First-principles data

MnFeCo$_{2}$Ni$_{4}$ (space group C2/m); PET-OMat-S (machine-learned potential) (remark: without LO-TO splitting); highest zone-center phonon frequency 300 cm⁻¹
RhAl$_{3}$ (space group P4/mmm); PBE (remark: without LO-TO splitting); highest zone-center phonon frequency 301 cm⁻¹
Th2N2Te (space group I4/mmm); LDA (remark: without LO-TO splitting); highest zone-center phonon frequency 549 cm⁻¹
ZnBeSeTe (space group P3m1); r2SCAN (remark: without LO-TO splitting); highest zone-center phonon frequency 500 cm⁻¹
W₃NbGeSi₇ (space group Imm2, no. 44); SevenNet-0 (machine-learned potential) (remark: without LO-TO splitting); highest zone-center phonon frequency 334 cm⁻¹
MoSe$_{2}$ (molybdenum diselenide), 2D sheet, +2.4% in-plane uniaxial strain perpendicular to the shortest lattice vector, other dimensions fixed; PET-OMat-S (machine-learned potential) (remark: without LO-TO splitting); highest zone-center phonon frequency 343 cm⁻¹
MgRh2Al (space group Fm-3m); MACE-MPA-0 (machine-learned potential) (remark: without LO-TO splitting); highest zone-center phonon frequency 321 cm⁻¹
HgZnSTe (space group R3m), at 8 GPa; PET-MAD-S 1.6 (machine-learned potential) (remark: without LO-TO splitting); highest zone-center phonon frequency 340 cm⁻¹
GeSi2 (space group P-3m1), -1% biaxial strain in the (0001) plane; PBEsol (remark: without LO-TO splitting); highest zone-center phonon frequency 493 cm⁻¹
WSSe, 2D sheet, strained +2% along both in-plane axes; r2SCAN (remark: without LO-TO splitting); highest zone-center phonon frequency 410 cm⁻¹
BaPI (space group Cc); SevenNet-l3i5 (machine-learned potential) (remark: without LO-TO splitting); highest zone-center phonon frequency 173 cm⁻¹
ordered Mg$_{0.5}$Zn$_{0.5}$Cl$_{2}$ (space group Cmmm); PBE (remark: without LO-TO splitting); highest zone-center phonon frequency 318 cm⁻¹
ZnTe (space group F-43m), +2.4% biaxial strain in the (001) plane, other dimensions held; PET-OMat-S (machine-learned potential) (remark: without LO-TO splitting); highest zone-center phonon frequency 153 cm⁻¹ [experiment: unstrained ZnTe (zinc blende, F-43m): highest zone-centre phonon = 177 cm⁻¹ (single crystal, 300 K, off-resonance Raman)]
CdZnS2 (space group P3m1), -3% biaxial strain in the (11-20) plane; Stillinger-Weber (force field) (remark: without LO-TO splitting); highest zone-center phonon frequency 484 cm⁻¹
ordered HgS$_{0.6}$Se$_{0.4}$ (space group R3m); PBE (remark: without LO-TO splitting); highest zone-center phonon frequency 253 cm⁻¹
Nb$_{2}$CSi (space group R$\bar{3}$m); PET-OMat-S (machine-learned potential) (remark: without LO-TO splitting); highest zone-center phonon frequency 621 cm⁻¹
ordered Ge$_{0.8}$Sn$_{0.2}$ (space group I$\bar{4}$m2); PBEsol (remark: without LO-TO splitting); highest zone-center phonon frequency 267 cm⁻¹
LuY (space group R-3m); SevenNet-l3i5 (machine-learned potential) (remark: without LO-TO splitting); highest zone-center phonon frequency 87 cm⁻¹
LuScAl$_{2}$O$_{6}$ (space group Imm2), using the LaScAl$_{2}$O$_{6}$ cell parameters; PBEsol (remark: without LO-TO splitting); highest zone-center phonon frequency 692 cm⁻¹
Sr$_{2}$Hg$_{4}$CdSn (space group R$\bar{3}$m); PET-OMAD-S (machine-learned potential) (remark: without LO-TO splitting); highest zone-center phonon frequency 125 cm⁻¹
rock-salt thorium monosulfide; PBEsol (remark: without LO-TO splitting); highest zone-center phonon frequency 293 cm⁻¹
ordered Sn$_{0.5}$Ge$_{0.5}$ (space group P6$_{3}$mc), +1.6% strain along [11$\bar{2}$0], no Poisson relaxation; GFN1-xTB (tight binding) (remark: without LO-TO splitting); highest zone-center phonon frequency 230 cm⁻¹
Ni$_{4}$Hg$_{3}$Sn$_{3}$ (space group P2/m); PET-OMat-S (machine-learned potential) (remark: without LO-TO splitting); highest zone-center phonon frequency 204 cm⁻¹
MgLiBi (space group F$\bar{4}$3m); PBEsol (remark: without LO-TO splitting); highest zone-center phonon frequency 369 cm⁻¹
ordered SrSe$_{0.25}$S$_{0.75}$ (space group Pm$\bar{3}$m); MACE-MPA-0 (machine-learned potential) (remark: without LO-TO splitting); highest zone-center phonon frequency 179 cm⁻¹
HfN (hafnium nitride) (space group P6$_{3}$/mmc), under uniaxial strain of +2.4% in the [0001] direction; PBE (remark: without LO-TO splitting); highest zone-center phonon frequency 602 cm⁻¹
K$_{2}$PtF$_{6}$ (potassium hexafluoroplatinate(IV)) (space group P$\bar{3}$m1); r2SCAN (remark: without LO-TO splitting); highest zone-center phonon frequency 594 cm⁻¹
CsCl-type MgAg, (001) in-plane biaxial strain of +3%, no out-of-plane cell relaxation; EAM (force field) (remark: without LO-TO splitting); highest zone-center phonon frequency 211 cm⁻¹
PbSe (space group Fm-3m), on the lattice of PbS; PET-MAD-S 1.6 (machine-learned potential) (remark: without LO-TO splitting); highest zone-center phonon frequency 84 cm⁻¹ [experiment: unstrained PbSe (Fm-3m): zone-centre TO phonon = 5.4 meV (far-infrared reflection)]
ordered Sn$_{0.5}$Si$_{0.5}$O$_{2}$ (space group Cmmm), -1% isotropic strain within the (010) plane; SevenNet-l3i5 (machine-learned potential) (remark: without LO-TO splitting); highest zone-center phonon frequency 821 cm⁻¹
NbRu$_{2}$Al (space group P4/mmm), +4.5% shear, axes [110] and [001]; LDA (remark: without LO-TO splitting); highest zone-center phonon frequency 381 cm⁻¹
TlAlSSe (space group R3m), +1.5% isotropic strain within the (0001) plane; optB88-vdW (remark: without LO-TO splitting); highest zone-center phonon frequency 342 cm⁻¹